{"compound": "Ni3Cu", "space_group": "Pmmn", "method": "DFT-r2SCAN", "polycrystalline longitudinal elastic wave velocity vl [km s⁻¹]": 5.782, "speed of sound (shear waves, polycrystal) [km s⁻¹]": 2.925, "Debye temperature from elastic constants [K]": 442.5}
{"compound": "ScSb3Se6", "space_group": "R-3m", "system": "-0.5% biaxial strain parallel to (0001)", "method": "r²SCAN+rVV10", "(0001) out-of-plane strain [%]": 0.430}
{"compound": "Sr2Au3ZnGa4", "space_group": "P-4m2", "method": "AM05", "remark": "doubtful: it includes the strain energy of another functional's geometry", "E_form [eV atom⁻¹]": -0.54}
{"compound": "Cr4Al3", "space_group": "I4/mmm", "system": "-1.6% biaxial strain parallel to (001)", "method": "TASK", "remark": "doubtful", "DOS near EF (about ±0.2 eV) [states/eV per atom]": 0.316, "spin polarisation of the electronic states near the Fermi level [%]": 32.21, "largest on-site spin moment [μB]": 3.045}
{"compound": "SrSb4O6Br2", "space_group": "I4/mmm", "method": "HSE06+D3(BJ)", "effective mass of electrons [m_e]": 0.33}
{"compound": "MgMnCoPt", "space_group": "F-43m", "method": "MACE-MPA-0 (machine-learned potential)", "mean atomic volume [Å³/atom]": 14.1}
{"compound": "PbGe2SSe2", "space_group": "Imm2", "system": "at p = 6 GPa", "method": "DFT-r2SCAN", "remark": "doubtful", "589 nm refractive index": 5.371}
{"compound": "Zr3AlC", "space_group": "Pm-3m", "system": "+1% biaxial strain parallel to (001)", "method": "DFT-PBEsol", "DOS near EF (about ±0.2 eV) [states/eV per atom]": 0.456, "E_strained − E_unstrained [meV per atom]": 3.295, "avg. in-plane stress (+ = tension) [GPa]": 3.199}
{"compound": "blue gold (AuIn2)", "system": "+5.4% shear, axes [001] and [110]", "method": "DFT-PBEsol", "calculated band gap Eg [eV]": 0.00, "observed": "unstrained AuIn2 (Fm-3m): band gap 0 eV (a metal, no gap)"}
{"compound": "Cu3In2Sn3", "space_group": "R-3m", "method": "HISS", "remark": "doubtful: it relaxed to a cell whose proportions differ from the given one's by over 8%", "DOS near EF (about ±0.2 eV) [states/eV per atom]": 0.265}
{"compound": "Mg4ZnS5", "space_group": "R3m", "system": "+0.75% uniaxial strain along [11-20]", "method": "DFT (LDA)", "effective mass of electrons [m_e]": 0.23}
{"compound": "Cu2HgSnSe2S2", "space_group": "Fmm2", "system": "+1.6% biaxial strain in the (001) plane", "method": "DFT-PBEsol", "E_strained − E_unstrained [meV per atom]": 2.174, "avg. in-plane stress (+ = tension) [GPa]": 1.008}
{"compound": "KFeSe2", "space_group": "C2/c", "method": "DFT-r2SCAN", "magnetic moment [μB per atom]": 0.00}
{"compound": "Co2Ag2Cu", "space_group": "I4mm", "method": "PBEsol+DMFT", "calculated band gap Eg [eV]": 0.00}
{"compound": "Ag2CuAl4", "space_group": "R3m", "system": "-1% biaxial strain in the (0001) plane", "method": "DFT-r2SCAN", "(0001) out-of-plane strain [%]": 0.662}
{"compound": "Rh7Ag", "space_group": "Fm-3m", "method": "r²SCAN+rVV10", "E_form [eV atom⁻¹]": 0.15}
{"compound": "CuY2PSe2", "space_group": "I-4m2", "method": "DFT (LDA)", "calculated smallest direct gap [eV]": 1.057}
{"compound": "La4Ag2CdGa", "space_group": "R-3m", "method": "DFT-PBEsol", "DOS near EF (about ±0.2 eV) [states/eV per atom]": 1.177}
{"compound": "Ca4FeNi2C5", "space_group": "C2/m", "system": "-3% biaxial strain parallel to (001)", "method": "PBEsol+DMFT", "remark": "not the ground state", "calculated band gap Eg [eV]": 0.00}
{"compound": "VTe2", "space_group": "Pa-3", "method": "DFT-HSE06", "calculated band gap Eg [eV]": 1.43}
{"compound": "Hf4C2AsSe", "space_group": "P-6m2", "system": "-1.5% biaxial strain parallel to (0001)", "method": "WC", "DOS near EF (about ±0.2 eV) [states/eV per atom]": 0.299}
{"compound": "1T-TiTe2", "system": "-1% biaxial strain parallel to (11-20)", "method": "rVV10", "DOS near EF (about ±0.2 eV) [states/eV per atom]": 0.521, "⟨vF⟩ [10⁵ m/s]": 3.777, "E_strained − E_unstrained [meV per atom]": 1.459, "avg. in-plane stress (+ = tension) [GPa]": -0.744}
{"compound": "Hf2TiS4Se2", "space_group": "P3m1", "method": "rev-vdW-DF2", "E_form [eV atom⁻¹]": -1.49}
{"compound": "HfPt2S2Se4", "space_group": "P3m1", "method": "sX-LDA", "calculated band gap Eg [eV]": 0.39}